First-principles data

Q: What does SevenNet-l3i5 (machine-learned potential) give for orthorhombic Al2TaNbO8 (Immm)?
A: The volume per atom is 10.6 Å3/atom.

Task: estimate the vdW-DF3-opt1 result for orthorhombic molybdenum diphosphide (MoP2) (Cmc21) (under biaxial strain of +1% in the (100) plane).
Answer: density of electronic states g(E) within roughly 0.2 eV on either side of the Fermi level 0.167 states/eV per atom, elastic strain energy 3.560 meV per atom and average of the two in-plane principal stresses (tension taken as positive) 3.849 GPa

Task: estimate the PET-OMAD-S (machine-learned potential) result for trigonal AlGeSb (P-3m1).
Answer: ΔHf 0.05 eV atom⁻¹

Task: estimate the LDA result for black phosphorus (P).
Answer: volume per atom 17.7 Å3/atom
In the lab, it shows a volume of 19.03 Å³/atom (293 K, diffraction).

Q: What does MACE-MPA-0 (machine-learned potential) give for orthorhombic Pt2CuGa (Pmmm) (remark: without LO-TO splitting)?
A: The highest optical phonon frequency at Γ is 191 1/cm.

Task: estimate the HSE06 result for tetragonal ordered AlAs0.8Sb0.2 (I-4).
Answer: computed energy band gap 1.99 eV

Q: What does DD-r2SCANH give for AlNbO4 (P2/c)?
A: The computed energy band gap is 5.38 eV.

Task: estimate the rMS-RPBEl result for hexagonal Hf4GeC2S (P-6m2).
Answer: volume per atom 15.3 Å3/atom

Q: What does MACE-MPA-0 (machine-learned potential) give for orthorhombic WCu4Al (Cmmm)?
A: The lowest optical phonon frequency at Γ (imaginary shown as negative) is 118.7 1/cm.

Task: estimate the PET-OMat-S (machine-learned potential) result for trigonal SrMgZn2Si2 (P-3m1).
Answer: volume per atom 20.4 Å3/atom

Q: What does PBEsol give for monoclinic potassium tetrabromomercurate(II) (K2HgBr4) (C2/m)?
A: The volume per atom is 33.1 Å3/atom.

Task: estimate the revTPSS result for monoclinic VSeBr (P21/m) (2 GPa).
Answer: magnetic moment per atom 0.67 Bohr magnetons per atom

Q: What does r²SCAN give for cubic cobalt digermanide (CoGe2) (Fm-3m) (lattice fixed to that of CoSi2)?
A: The density of electronic states g(E) within roughly 0.2 eV on either side of the Fermi level is 0.352 states/eV per atom, the average Fermi velocity is 7.721 10⁵ m/s and the maximum site-projected spin moment is 0.000 Bohr magnetons.

Task: estimate the SevenNet-l3i5 (machine-learned potential) result for rhombohedral HgCd3S3Te (R3m).
Answer: lowest optical phonon frequency at Γ (imaginary shown as negative) 21.34 1/cm

Q: What does HLE17 give for tetragonal KCd2GaSe4 (I-4)?
A: The computed energy band gap is 1.25 eV.

Q: What does MACE-MPA-0 (machine-learned potential) give for hexagonal ZrCu2Sn (P63/mmc)?
A: The bulk modulus B is 128 GPa.

Q: What does r²SCAN give for B3 magnesium telluride ([001] axis strained uniaxially by +2%)?
A: The crystallographic density Dx is 3.718 g/cm3, the average nearest-neighbor distance ⟨dNN⟩ is 2.804 Å, the minimum distance from Mg to its nearest neighbors is 2.804 Å, the longest Mg–neighbour distance in the first coordination sphere is 2.804 Å and the mean strain normal to the load axis is -0.782 %.
Experiment gives unstrained MgTe (phase not stated) a density of 3.86 g/cm³ (hexagonal).

Q: What does r²SCAN give for chalcopyrite magnesium silicon arsenide?
A: The ΔHf is -0.43 eV atom⁻¹.

Q: What does HSE06 give for tetragonal Ta2TiC3 (P4/nmm)?
A: The density of electronic states g(E) within roughly 0.4 eV on either side of the Fermi level is 0.228 states/eV per atom.

Q: What does PBEsol give for rhombohedral LiSnF3 (R3m)?
A: The lowest optical phonon frequency at Γ (imaginary shown as negative) is 124.2 1/cm.

Task: estimate the r²SCAN result for monoclinic Sc2AlGaN4 (C2/m) (biaxially strained by +2.4% in the (001) plane, cell otherwise fixed).
Answer: lowest optical phonon frequency at Γ (imaginary shown as negative) 109.4 1/cm, direction-averaged optical dielectric constant 7.701 and n_avg (long-wavelength limit, mean over directions) 2.775

Q: What does HISS+SOC give for rhombohedral ordered Na0.8Li0.2I (R-3m)?
A: The computed energy band gap is 4.79 eV.

Q: What does PET-OMat-S (machine-learned potential) give for orthorhombic ordered ZnSe0.2Te0.8 (Imm2)?
A: The ΔHf is -0.51 eV atom⁻¹.

Q: What does PBEsol give for cubic ordered CdTe0.25Se0.75 (Pm-3m)?
A: The density of electronic states g(E) within roughly 0.2 eV on either side of the Fermi level is 0.306 states/eV per atom.

Task: estimate the PBEsol result for CaWO4 (I41/a) (remark: without LO-TO splitting).
Answer: highest optical phonon frequency at Γ 903 1/cm
Measurements on CaWO4 (I41/a) find a highest zone-centre phonon of 911 cm⁻¹ (room-temperature Raman scattering).

Q: What does vdW-DF3-opt1 give for tetragonal KNaZnTe2 (I-4m2)?
A: The ΔHf is -0.73 eV atom⁻¹.

Q: What does HSE06 give for rhombohedral CsNa2InCl6 (R3)?
A: The computed energy band gap is 5.03 eV.

Task: estimate the r²SCAN result for rhombohedral Sc2InGaN4 (R-3m).
Answer: hole effective mass (harmonic mean over directions) 0.629 m_e

Q: What does PBEsol give for rhombohedral YAuSTe (R-3m)?
A: The hole effective mass (harmonic mean over directions) is 0.759 m_e, the modulus of rigidity (Hill average) is 13.48 GPa, the modulus of elasticity (Hill average) is 38.03 GPa, the C11 is 93.79 GPa and the C12 is 70.98 GPa.

Task: estimate the HSE06 result for orthorhombic GaAl2As3 (C222) (lattice fixed to that of GaAl2P3).
Answer: computed energy band gap 1.90 eV

Task: estimate the PBEsol result for monoclinic Au2ZnSiS2Te2 (C2) (remark: doubtful).
Answer: static dielectric constant ε0 15.0

Task: estimate the PBEsol result for monoclinic nickel tungsten oxide (biaxially strained by +2% in the (001) plane, cell otherwise fixed) (remark: not the ground state).
Answer: maximum site-projected spin moment 1.551 Bohr magnetons, elastic strain energy 9.464 meV per atom and average of the two in-plane principal stresses (tension taken as positive) 6.909 GPa
As measured, NiWO4 (P2/c) has an ordered moment of 2.25 μB (for Ni, by neutron diffraction, on a single crystal).